Simulation summary

1. TiCoPt3Si10 (titanium cobalt platinum silicide) [R3m]: vdW-DF calculated bandgap energy 0.00 eV
2. SiTeO4 [Cmmm]: HSE06@PBE calculated bandgap energy 1.17 eV
3. BaSn3O4 [Cm]: r2SCAN+rVV10 calculated bandgap energy 0.96 eV
4. Na2PbO2 (sodium lead oxide) [C2/c]: vdW-DF2 calculated bandgap energy 1.90 eV
5. ordered SnS0.375Se0.625 [C2/m]: GGA-PBE calculated bandgap energy 0.00 eV
6. Hg3Zn3SeTe5 [P3m1], +1% biaxial strain in the (0001) plane: HSE calculated bandgap energy 0.55 eV
7. rock-salt InN [Fm-3m], on the lattice of ScN: HSE calculated bandgap energy 1.76 eV; vs experiment: unstrained InN (P63mc): band gap 0.7 eV (300 K, direct)
8. AlN (aluminum nitride): AM05 calculated bandgap energy 4.04 eV; vs experiment: band gap 6.23 eV (wurtzite)
9. AlB2N3 [Cmcm]: HSE06@PBE calculated bandgap energy 4.11 eV
10. ordered W0.5Mo0.5O3 [P4mm], -0.75% biaxial strain in the (001) plane: GGA-PBEsol (remark: doubtful: the gap is so narrow that the bands may be crossed or inverted) calculated bandgap energy 0.14 eV
11. SbBP2 [R3m], at 4.5 GPa: AM05 calculated bandgap energy 0.00 eV
12. Pb2ZrSnO6 [Pmm2], +0.5% biaxial strain in the (001) plane: HSE06@PBE calculated bandgap energy 3.46 eV
13. Hg3SeTe2 [Imm2], on the lattice of Cd3SeTe2: TPSS calculated bandgap energy 0.00 eV
14. HfSn3O8 (hafnium tin oxide) [Pmmm], at 6 GPa: HSE calculated bandgap energy 2.59 eV
15. ZrPtS4 (zirconium platinum sulfide) [P2/m]: PBE0@PBE calculated bandgap energy 1.79 eV
16. ordered Mg0.5Zn0.5O [P3m1], at 6 GPa: GW (G0W0@PBE) calculated bandgap energy 3.76 eV; vs experiment: Mg0.5Zn0.5O (alloy): band gap 4.5 eV (film, metastable solid solution)
17. ordered Ga0.25Al0.75As [Cm], +4.5% shear strain between [001] and [010]: HSE06@PBE calculated bandgap energy 1.60 eV; vs experiment: unstrained Ga0.25Al0.75As (alloy, F-43m): band gap 2.0 eV (300 K, indirect, Schottky barrier photoresponse)
18. Co-Pd-Pt compound CoPdPt [P3m1], on the lattice of CoPdNi: PW91 calculated bandgap energy 0.00 eV
19. InSbSTe2 [R3m]: HSE calculated bandgap energy 0.51 eV
20. CsPbCl3 (cesium lead chloride) [R3m]: AM05 calculated bandgap energy 1.91 eV
21. HfMoN2 (hafnium molybdenum nitride) [P-6m2], +1.6% uniaxial strain along [1-100], other dimensions held: DFT-LDA calculated bandgap energy 0.00 eV
22. ordered Cd0.5Zn0.5Te [Cm], +3% biaxial strain in the (001) plane: HSE06@PBE calculated bandgap energy 1.43 eV
23. ZrSiO4 [Cmmm], at 6 GPa: PBE0@PBE calculated bandgap energy 4.11 eV; vs experiment: ZrSiO4 (body-centred tetragonal, I41/amd) at ambient pressure: band gap 6.5 eV (approximate experimental value)
24. 9R Li, +2% uniaxial strain along [0001], other dimensions held: r²SCAN calculated bandgap energy 0.00 eV; vs experiment: unstrained Li (R-3m): band gap 0 eV (a metal, no gap)